Formula; Space group; System; Method; Remark; Result; expt.
keatite (SiO2); -; -; DFT-PBEsol; -; "lattice parameter along the a axis 7.556 Å; c-axis length 9.181 Å; crystallographic density D_x 2.284 g cm⁻³; mean nearest-neighbor separation 1.624 Å; minimum atomic pair distance r_min 1.621 Å"; "a = 7.456, c = 8.604 Å (keatite, tetragonal); SiO2 (amorphous, fused quartz fiber): density 2.2 g/cm³"
Zn3Al5; P2/m; Mg substituting for Zn (next to 8 Al and 4 Zn), 1 in 12; DFT (r2SCAN); -; "lattice parameter along the a axis 4.794 Å; lattice parameter b 2.816 Å; c-axis length 9.271 Å; average distance from the dopant site to its 12 nearest neighbors 2.838 Å; lattice volume change on a per-atom basis 1.317 %"; -
MnFe2Ni9; P-3m1; -; DFT-PBEsol; -; "lattice parameter along the a axis 4.943 Å; c-axis length 6.057 Å; crystallographic density D_x 9.003 g cm⁻³; mean nearest-neighbor separation 2.462 Å; minimum atomic pair distance r_min 2.458 Å"; -
ScSnSbTe4; No. 160; -; rev-vdW-DF2; -; "lattice parameter along the a axis 4.280 Å; c-axis length 41.62 Å"; -
SrSnSe2 (strontium tin selenide); No. 166; -; DFT-PBE; -; "lattice parameter along the a axis 4.390 Å; c-axis length 21.58 Å; crystallographic density D_x 5.039 g cm⁻³; mean nearest-neighbor separation 3.097 Å; minimum atomic pair distance r_min 3.086 Å"; -
TaWGe4 (tantalum tungsten germanide); No. 65; -; DFT-PBEsol; -; "lattice parameter along the a axis 4.717 Å; lattice parameter b 8.303 Å; c-axis length 4.717 Å; crystallographic density D_x 11.78 g cm⁻³; mean nearest-neighbor separation 2.714 Å; minimum atomic pair distance r_min 2.708 Å"; -
In2AlAsSb2; P3m1; -; DFT-PBEsol; -; "lattice parameter along the a axis 4.410 Å; c-axis length 10.87 Å"; -
CuZnSe2 (copper zinc selenide); No. 160; -; DFT-PBE; -; "lattice parameter along the a axis 3.963 Å; c-axis length 19.59 Å"; -
PbZnO2 (lead zinc oxide); No. 129; aluminum replacing zinc, ε_biaxial = +2%, strain plane (001) in the ordered-cell basis, Al doping level 25%; DFT-PBEsol; -; "lattice parameter along the a axis 4.060 Å; c-axis length 8.845 Å; average distance from the dopant site to its 4 nearest neighbors 1.891 Å; lattice volume change on a per-atom basis 1.222 %"; -
Ga2BP3; No. 6; indium replacing gallium (site 4 of 4), on 1 of 8 sublattice sites; DFT-PBE; -; "lattice parameter along the a axis 6.448 Å; lattice parameter b 3.668 Å; c-axis length 9.090 Å; average distance from the dopant site to its 4 nearest neighbors 2.448 Å; lattice volume change on a per-atom basis 2.442 %"; -
MgZnO2 (magnesium zinc oxide); No. 156; iron replacing zinc (site 2 of 3), dopant: Fe, 16.7%; DFT-PBEsol; doubtful; "lattice parameter along the a axis 3.209 Å; c-axis length 15.73 Å; average distance from the dopant site to its 4 nearest neighbors 1.909 Å; lattice volume change on a per-atom basis -1.372 %"; -
CaGaGeH; No. 156; -; DFT-PBE; -; "lattice parameter along the a axis 4.165 Å; c-axis length 4.810 Å"; a = 4.151, c = 4.8 Å (diffraction)